Calculations on BaSrNi2Si2 (space group P4mm) with DFT-r2SCAN yield an atomic volume of 25.4 Å3/atom.
Calculations on Al₃B₂As₅ (space group Imm2) with DFT-r2SCAN yield an atomic volume of 18.9 Å3/atom.
With DFT-PBEsol, we obtain for RbKSSe (space group P3m1) an atomic volume of 33.4 Å3/atom.
With AM05, we obtain for Cs₄AgI₃ (space group Cmmm) an atomic volume of 59.1 Å3/atom.
Calculations on Ta₃NbNi₂ (space group Fmm2) with DFT-r2SCAN yield an atomic volume of 15.5 Å3/atom.
Calculations on CuInAlGa₃O₈ (space group R3m) with DFT-r2SCAN yield an atomic volume of 10.6 Å3/atom.
With PET-OMat-S (machine-learned potential), we obtain for Cs₂KH₆N₃ (space group Cm) an atomic volume of 18.2 Å3/atom.
Calculations on CaPd₂PGe (space group I4mm) with r2SCAN-L yield an atomic volume of 17.9 Å3/atom.
Calculations on In₄GaNAs₄ (space group I4̄) with DFT-PBEsol yield an atomic volume of 24.0 Å3/atom.
Calculations on NbZr₄Zn₃ (space group P4/mmm) with PET-OMat-S (machine-learned potential) yield an atomic volume of 19.2 Å3/atom.
With DFT-PBEsol, we obtain for Sn₂Te₂SeS (space group Pm) an atomic volume of 27.5 Å3/atom.
When TiPt3 (Pm-3m) at ambient pressure is measured, the volume is 14.80 Å³/atom (diffraction). Calculations on Cu3Au-type TiPt₃ (under an applied pressure of 8 GPa) with DFT-PBEsol yield an atomic volume of 14.4 Å3/atom.
Experimentally, unstrained Ta2Se (P4/nmm) has a volume of 18.67 Å³/atom (diffraction). Calculations on Ta₂Se (space group P4/nmm) (-1.6% axial strain in the [110] direction) with HSE06+D3(BJ) yield an atomic volume of 17.1 Å3/atom.
Experimentally, unstrained SnSe (Fm-3m) has a volume of 27.27 Å³/atom (diffraction). With optPBE-vdW, we obtain for rock-salt SnSe (-1.5% axial strain in the [111] direction) an atomic volume of 28.2 Å3/atom.
With r2SCAN+D3(BJ)-ATM, we obtain for Rb₂TlNO₄ (space group Imm2) an atomic volume of 17.3 Å3/atom.
Calculations on Ca₄SeTe₃ (space group R3m) with DFT-HSE06 yield an atomic volume of 42.2 Å3/atom.
With DFT-PBEsol, we obtain for BaSr₃Pd₄Ag₂ (space group C2) an atomic volume of 24.1 Å3/atom.
Calculations on Co₃MoN₄ (space group Pmn2₁) with DFT-PBEsol yield an atomic volume of 9.7 Å3/atom.
With DFT-HSE06, we obtain for LiHfPtGa (space group F4̄3m) an atomic volume of 15.3 Å3/atom.
Calculations on Zr2O (space group P-31m) with DFT-PBEsol yield an atomic volume of 15.5 Å3/atom.
With PET-OMat-S+D3(BJ) (machine-learned potential), we obtain for MgZn₂SSe₂ (space group Cmc2₁) an atomic volume of 22.6 Å3/atom.
With DFT-PBEsol, we obtain for In₆LuScO₂ (space group Fm3̄m) an atomic volume of 20.8 Å3/atom.
Calculations on In₂AlP₂As (space group I4̄m2) (under an applied pressure of 2 GPa) with DFT-r2SCAN yield an atomic volume of 24.0 Å3/atom.
Calculations on In₃GaSe₂S₂ (space group Cm) (under an applied pressure of 3 GPa) with PET-OMAD-S+D3(BJ) (machine-learned potential) yield an atomic volume of 20.7 Å3/atom.